DFT results

## Sr₃CuAg (space group C2/m)
r2SCAN meta-GGA results
V/N: 36.2 A^3/atom

## Ti₂IrSe₆ (space group C2/m)
r2SCAN+rVV10 results
V/N: 21.7 A^3/atom

## K₂CuUCl₈ (space group P2/m)
r2SCAN+U results
V/N: 32.5 A^3/atom

## Sr₂Mg₅Al₅ (space group Pmmm)
r2SCAN meta-GGA results
V/N: 23.5 A^3/atom

## InCrS2 (space group Cm)
r2SCAN meta-GGA results
V/N: 21.7 A^3/atom

## HfTa₂N (space group P4/nmm)
r2SCAN meta-GGA results
V/N: 15.1 A^3/atom

## Rb₄TlZn₃F₁₂ (space group Im-3m)
r2SCAN meta-GGA results
V/N: 15.4 A^3/atom

## K₂NaCrBr₆ (space group P2₁/c)
r2SCAN+U+rVV10 results
V/N: 28.9 A^3/atom

## Cs₂Hg₃Br₈ (space group C2/m)
r2SCAN+rVV10 results
V/N: 38.9 A^3/atom

## SrCaRh (space group Cmce)
r2SCAN meta-GGA results
V/N: 30.5 A^3/atom

## C₂₄H₂₀BNa (space group I-42m)
r2SCAN+rVV10 results
V/N: 9.9 A^3/atom
experiment: volume 10.65 Å³/atom (295 K, diffraction)

## Sr₃YCrO₆ (space group R-3c)
r2SCAN+U results
V/N: 14.1 A^3/atom

## La₂IrTe (space group R3m)
r2SCAN+rVV10 results
V/N: 30.2 A^3/atom

## Sc₂Ag₃In₃ (space group Pmmm)
r2SCAN meta-GGA results
V/N: 20.5 A^3/atom

## Ba₄Sr₄Ca₃ (space group C2/m)
r2SCAN meta-GGA results
V/N: 56.2 A^3/atom

## RbLi₂MoBr₈ (space group P-1)
r2SCAN+U+rVV10 results
V/N: 28.9 A^3/atom